DFT results

compound  symmetry  system  theory  remark  result  experiment
tetragonal BiMoTi2  P4/mmm  -  DFT-LDA  -  density of electronic states g(E) within roughly 0.4 eV on either side of the Fermi level 0.792 states/eV per atom  -
Mg2CdZnO4  P3m1  -  GGA-PBEsol  -  lowest zone-center optical phonon frequency (negative if imaginary) 49.15 cm^-1  -
Ba5Ag  P4/mmm  -  OFR2  -  calculated energy gap 0.00 eV  -
monoclinic AuNa5Br4  C2/m  -  r2SCAN meta-GGA  -  conduction-band effective mass 0.67 m_0  -
Cs2IrFCl5  I4mm  -  r2SCAN meta-GGA  -  density of electronic states g(E) within roughly 0.2 eV on either side of the Fermi level 0.605 states/eV per atom; spin polarization near the Fermi level -99.37 %; largest atomic spin magnetic moment 0.516 μ_B  -
monoclinic PtGeSb  P21/c  (010) surface plane, 9.7 Å thick film  r2SCAN meta-GGA  -  E_surf 1.10 J/m²  -
Sc2PdGa3  P63/mmc  neutral Ga vacancy, 36-atom cell  r2SCAN+D3(BJ)-ATM  -  density of electronic states g(E) within roughly 0.4 eV on either side of the Fermi level 0.724 states/eV per atom  -
monoclinic Ir2Y5  C2/c  (001) surface plane, 7.1 Å thick film  GGA-PBEsol  -  density of electronic states g(E) within roughly 0.2 eV on either side of the Fermi level 1.049 states/eV per atom  -
hexagonal Fe3Mn3Ge2  P-6m2  neutral Mn-on-Fe antisite, calculated in a cell of 24 atoms  r2SCAN meta-GGA  -  average outward displacement of the defect's nearest neighbors 0.019 angstrom; greatest distance moved by any host atom 0.070 angstrom  -
orthorhombic ordered Rb0.5K0.5C  Pnma  (010) surface plane, 11.4 Å thick film  HISS  doubtful: it includes the strain energy of another functional's geometry  E_surf 0.25 J/m²  -
rhombohedral perovskite lanthanum aluminium oxide  -  Hg substitutional on Al, 1 out of 14  DFT-LDA  doubtful: it includes the strain energy of another functional's geometry  substitution energy E_sub 11.50 eV  -
LaCuGe2  Cmcm  (001) surface, 6.3 Å film  GGA-PBEsol  -  E_surf 1.14 J/m²  -
tetragonal GaZnTiZr  I-4m2  (100) surface plane, 6.2 Å thick film  GGA-PBEsol  -  E_surf 1.78 J/m²  -
tetragonal Zn4Rh5Si  P4/mmm  (101) surface plane, 5.8 Å thick film  HSE06 hybrid DFT  -  work function φ 4.23 eV  -
orthorhombic Ag4VHf5  Cmmm  -  HSE06 hybrid DFT  -  calculated energy gap 0.00 eV  -
Li2GeZrSe4  P2/m  -  r2SCAN meta-GGA  -  lattice parameter a 6.703 angstrom; length of lattice vector b 3.897 angstrom; c-axis lattice parameter 6.857 angstrom; lattice parameter β (conventional cell) 109.0 deg  -
rhombohedral Eu3B2O6  R-3c  Be substitutional on B, 1 out of 8  GGA-PBEsol  -  M_tot per cell 83 μ_B; largest atomic spin magnetic moment 6.683 μ_B  -
tetragonal HgBa2  I4/mmm  Ga substitutional on Hg, 1 out of 9  PET-MAD-S 1.6 (machine-learned potential)  -  substitution energy E_sub 0.24 eV  -
tetragonal Au2Nb  I4/mmm  -  PBEsol+SOC  -  density of electronic states g(E) within roughly 0.4 eV on either side of the Fermi level 0.668 states/eV per atom  -
monoclinic Au2Pd7  C2/m  -  GGA-PBEsol  -  density of electronic states g(E) within roughly 0.4 eV on either side of the Fermi level 1.506 states/eV per atom; G_VRH 52.22 GPa; Young's modulus (Voigt–Reuss–Hill average) 144.0 GPa; largest normal-mode wavenumber at the simulation cell's Brillouin-zone center 198.6 cm^-1; Poisson's ratio (Hill) 0.379; polycrystalline longitudinal sound velocity 4.379 km/s  -
rhombohedral BiSn2Sb3Te8  R3m  Si substitutional on Sb (site 1 of 3), 8.33% Si doping  r2SCAN+rVV10  -  lattice parameter a 4.330 angstrom; c-axis lattice parameter 84.07 angstrom; mean dopant-site bond length (CN = 6) 2.971 angstrom; relative change in mean atomic volume -1.296 %  -
SnGe4S4Se  Cm  neutral Ge vacancy (site 1 of 4), 30-atom cell, from the pure elements  r2SCAN+rVV10  -  E_f -0.09 eV  -
monoclinic Ga7P2As4Sb  Cm  neutral Ga-on-As antisite (site 4 of 4), 42-atom host supercell, chemical potentials taken from the elemental phases  rMS-RPBEl  doubtful: it includes the strain energy of another functional's geometry  E_f 2.02 eV  -
tetragonal TiZr4Hf2Sc  P4/mmm  Pb substitutional on Ti, 1 out of 4  SOGGA  -  density of electronic states g(E) within roughly 0.4 eV on either side of the Fermi level 1.384 states/eV per atom  -
rhombohedral GaAlCaB2O7  R3c  -  DD-PBE0  -  calculated energy gap 8.30 eV  -
hexagonal Sn2Al3RuY3  P-62m  (10-10) surface plane, 6.2 Å thick film  r2SCAN meta-GGA  -  mean NN distance 2.779 angstrom; film thickness measured between the outermost atomic centers 4.789 angstrom; shortest nearest-neighbor distance 2.586 angstrom  -
RhGaSe3  P21/m  -  rVV10  doubtful  conduction-band effective mass 0.37 m_0  -
monoclinic GaAg6Au5  C2/m  neutral Ag-on-Au antisite (next to 6 Ag, 4 Au and 2 Ga), calculated in a cell of 36 atoms  r2SCAN+D3(BJ)  -  density of electronic states g(E) within roughly 0.4 eV on either side of the Fermi level 0.270 states/eV per atom  -
monoclinic Cd2ZnMg3S3Se3  Cm  -  r2SCAN meta-GGA  -  cell volume per atom 24.7 Å^3/atom  -
LaSc3O6  R3  Zr substituting for La, 1 in 4  MS0  -  calculated widest DOS gap near the Fermi level E_F 3.842 eV; calculated energy gap between occupied and unoccupied states 0.885 eV  -
orthorhombic ScUS3  Cmcm  -  GGA-PBEsol  -  lattice parameter a 3.650 angstrom; length of lattice vector b 11.99 angstrom; c-axis lattice parameter 8.965 angstrom  a = 3.75, b = 12.11, c = 9.18 Å (single crystal, 100 K, single-crystal X-ray diffraction, on the paper's own axes)
tetragonal MnGe4Se5  I4  (110) surface plane, 12.3 Å thick film  optPBE-vdW  -  CBM depth below vacuum 3.94 eV  -